compound, symmetry, measured, functional, calculated E_g [eV]
tetragonal Ba2FInO3, P4/nmm, "band gap = 4.28 eV (powder, diffuse reflectance)", r2SCAN meta-GGA, 2.83